Calculated properties

crystal & symmetry & functional & volume [Å^3/atom] & experimental value \\
\hline
AlN & F-43m & r2SCAN & 10.4 & AlN (P63mc): volume = 10.43 Å³/atom (diffraction) \\
monoclinic SrMg$_{11}$Cu & C2/m & r2SCAN & 23.4 & - \\
monoclinic Y$_2$O$_2$(O$_2$) & C2/m & r2SCAN & 12.9 & Y2O2(O2) (P21/c): volume = 17.16 Å³/atom (diffraction) \\
NaCl-type magnesium selenide & - & r2SCANh & 20.4 & - \\